TM predicts that ordered Mg0.75Hg0.25O in C2/m, monoclinic has a V/N of 10.7 Å³ per atom. r2SCAN+D3(BJ)-ATM+SOC predicts that Ti4Ru3Ag in Pmmm, orthorhombic has a V/N of 14.9 Å³ per atom. HSE06 predicts that cubic perovskite SrFeO3 has a V/N of 11.3 Å³ per atom. optB88-vdW predicts that PdAu2Sn4 in R-3m, rhombohedral (uniaxial strain ∥ [0001]: +1%) has a V/N of 24.9 Å³ per atom. r2SCAN+SOC gives PdCu4 in I4/m (+2.25% uniaxial strain along [001]) a V/N of 12.3 Å³ per atom. Experimentally, unstrained PdCu4 (P42/m) has a volume of 12.44 Å³/atom (diffraction). MACE-MPA-0 (machine-learned potential) gives ordered AlP0.8Sb0.2 in Cm, monoclinic a V/N of 22.2 Å³ per atom. LDA predicts that BaS3 in P-42_1m, tetragonal has a V/N of 22.8 Å³ per atom. Measurements on BaS3 (P21212) find a volume of 24.16 Å³/atom (diffraction). PBEsol gives V2AlC MAX phase in P63/mmc (-0.5% biaxial strain in the (11-20) plane) a V/N of 11.6 Å³ per atom. r2SCAN gives Ga3AlP3Sb in R3m, rhombohedral a V/N of 22.3 Å³ per atom. r2SCAN predicts that Rb2CaClI3 in Immm, orthorhombic has a V/N of 43.9 Å³ per atom. r2SCAN predicts that Ca3La3As2PS3 in Cm, monoclinic has a V/N of 26.6 Å³ per atom. PBEsol gives Ta2W3Ru4 in P-3m1, trigonal a V/N of 15.3 Å³ per atom. HSE06 gives In2B2P3Sb in R3m, rhombohedral a V/N of 20.0 Å³ per atom. PBEsol gives Hf4ZnSnO2 in P-6m2, hexagonal a V/N of 15.8 Å³ per atom. PET-OMAD-S (machine-learned potential) gives Zr2RuIn in P4/mmm, tetragonal a V/N of 19.4 Å³ per atom. PET-OMAD-S+D3(BJ) (machine-learned potential) predicts that ordered CdS0.6Te0.4 in I-4m2, tetragonal has a V/N of 27.3 Å³ per atom. HISS predicts that PbAgBi in P6_3mc, hexagonal has a V/N of 28.0 Å³ per atom. TPSS predicts that SrLaIr in P3m1, trigonal has a V/N of 35.7 Å³ per atom. r2SCAN predicts that V6ZnAu in Pm-3 has a V/N of 13.8 Å³ per atom. r2SCAN predicts that Cd3Hg2S4Te in Imm2, orthorhombic (at 2 GPa) has a V/N of 26.5 Å³ per atom. rMS-RPBEl predicts that Ta2MoWN4 in Amm2, orthorhombic has a V/N of 10.5 Å³ per atom. r2SCAN predicts that MnRuNiAl in F-43m (+2.25% uniaxial strain along [001]) has a V/N of 12.8 Å³ per atom. HSEsol gives ordered Ge0.625Si0.375 in R3m, rhombohedral (uniaxial strain ∥ [11-20]: +1.2%) a V/N of 21.4 Å³ per atom. vdW-DF-cx predicts that Sr2OsGa in R3m, rhombohedral has a V/N of 31.3 Å³ per atom.